Simulation summary

[PBE] InGaSb2 in P3m1, (11-20) facet, 6.8 Å thick film: theoretical smallest direct gap = 0.962 eV [expt.: bulk Ga0.5In0.5Sb (alloy, F-43m): band gap = 0.43 eV]
[PBE] diamond cubic elemental silicon in Fd-3m, (110) facet, hydrogen-terminated film, 9.7 Å thick: theoretical smallest direct gap = 1.079 eV [expt.: bulk Si (Fd-3m): smallest direct gap = 3.4 eV (300 K)]
[HSE06@PBE] hexagonal yttrium oxide sulfide: theoretical smallest direct gap = 4.434 eV
[LDA] In2Al3As5 in Imm2: theoretical smallest direct gap = 0.777 eV
[r2SCAN] zinc-blende SiGe: theoretical smallest direct gap = 2.061 eV
[HSE06@PBE] ZnPS3 in C2/m: theoretical smallest direct gap = 3.503 eV
[HSE06@PBE] mercury(II) telluride, (110)-oriented slab, ca. 12 Å thick: theoretical smallest direct gap = 0.984 eV
[LDA] Al3P2As in Pmn21, (100) facet, 3.9 Å thick film: theoretical smallest direct gap = 2.322 eV
[HSE03] ScInN2 in P4/mmm, (110) facet, 9.2 Å thick film: theoretical smallest direct gap = 1.211 eV
[rSCAN] GaAlSb2 in R3m: theoretical smallest direct gap = 0.648 eV
[WC] GaAl3PAs3 in Cm, (010) facet, 6.0 Å thick film: theoretical smallest direct gap = 0.326 eV
[PBE0@PBE] hafnium germanate in Cmmm, (100) facet, 12.9 Å thick film: theoretical smallest direct gap = 3.839 eV
[PBE] LiInO2 in I41/amd, (001) surface, 4.8 Å film: theoretical smallest direct gap = 1.016 eV
[HSE06] BiSbSeTe2 in R3m, nanosheet, 2-layer slab: theoretical smallest direct gap = 0.751 eV
[HSE06] Mg5S4Se in R3m, (11-20) facet, 8.1 Å thick film: theoretical smallest direct gap = 4.050 eV
[revPBE] SnSi5 in P3m1 (remark: doubtful: the gap is so narrow that the bands may be crossed or inverted): theoretical smallest direct gap = 0.437 eV
[HSE06@PBE] Ca2F3Cl in R3m, (11-20) facet, 7.8 Å thick film: theoretical smallest direct gap = 6.505 eV
[HSE06@PBE] α-germanium(II) sulfide, nanosheet, 2-layer slab: theoretical smallest direct gap = 2.111 eV [expt.: bulk GeS (Pnma): smallest direct gap = 1.6 eV (single crystal, room-temperature absorption)]
[PBE] InAl2N3 in P3m1, (11-20) facet, 8.1 Å thick film: theoretical smallest direct gap = 1.038 eV
[HSE06@PBE] GeSi5 in I-4m2, (100) surface, 7.8 Å film, hydrogen-capped: theoretical smallest direct gap = 1.883 eV
[LDA (VWN)] WSeTe in P-3m1, nanosheet, 3-layer slab: theoretical smallest direct gap = 1.200 eV
[PBEsol+D3(BJ)] wurtzite indium monoantimonide in P63mc, (10-10) facet, 16.1 Å thick film: theoretical smallest direct gap = 0.330 eV [expt.: bulk InSb (sphalerite, F-43m): band gap = 0.18 eV (at Γ)]
[rev-vdW-DF2] SnBiSbTe4 in R3m, sheet, 1 layer: theoretical smallest direct gap = 0.860 eV
[HSE03] wurtzite magnesium monoxide in P63mc, (10-10) facet, 14.3 Å thick film: theoretical smallest direct gap = 4.258 eV [expt.: bulk MgO (magnesia, Fm-3m): band gap = 7.8 eV]
[HSE06@PBE] tungsten(VI) sulfide in P4/ncc: theoretical smallest direct gap = 1.395 eV
[HSE06] WMoS4 in Pmma, nanosheet, 1L: theoretical smallest direct gap = 2.337 eV [expt.: bulk Mo0.5W0.5S2 (alloy, 2H, P63/mmc): smallest direct gap = 1.94 eV (80 K, reflectance spectroscopy)]
[PBE0@PBE] LaNbO4 in I41/a, (001) surface, 8.6 Å film: theoretical smallest direct gap = 6.708 eV [expt.: bulk LaNbO4 (monoclinic fergusonite, C2/c): band gap = 4.35 eV (powder, UV-vis diffuse reflectance)]
[rev-vdW-DF2] MoWTe4 in C2/m, nanosheet, 2-layer slab: theoretical smallest direct gap = 1.022 eV
[HSE06@PBE] MgIn2HfO6 in P-3m1, (11-20) facet, 7.0 Å thick film: theoretical smallest direct gap = 3.371 eV
[PBE] GeSi3C3Sn in R3m, (11-20) facet, 6.7 Å thick film: theoretical smallest direct gap = 0.454 eV
[HSE06@PBE] W2S3Se in Cm, nanosheet, 2-layer slab: theoretical smallest direct gap = 2.151 eV
[HSE06@PBE] Ag2InGaSe4 in I-4: theoretical smallest direct gap = 1.082 eV [expt.: AgGa0.5In0.5Se2 (alloy, I-42d): band gap = 1.4 eV (optical transmission edge)]